ordered GaP0.875Sb0.125 (space group No. 8) / HSE03 / computed band gap: 1.10 eV
Ge5Si7 (space group Cm), -0.5% biaxial strain in the (001) plane / HSE06@PBE / computed band gap: 1.07 eV
CuGaSSe (space group No. 25), biaxially strained by -2% in the (001) plane / PBE (remark: doubtful: the gap is so narrow that the bands may be crossed or inverted) / computed band gap: 0.10 eV [lab value: unstrained CuGaSSe (I-42d): band gap 2.08 eV (experimental value quoted from Samanta)]
FeAsS (space group P21/c), +2.25% shear strain between [100] and [010] / GW (G₀W₀@PBE) / computed band gap: 1.00 eV [lab value: unstrained FeAsS (P21/c): band gap 0.78 eV]